{"formula": "indium(II) sulfide", "sg": "#160", "case": "ε_biax = -3.6% in the (0001) plane, all other strains zero", "xc": "BEEF-vdW", "computed smallest direct gap [eV]": 1.416, "expt.": "unstrained InS (orthorhombic, Pnnm): smallest direct gap 2.58 eV (single crystal, 10 K, optical absorption)"}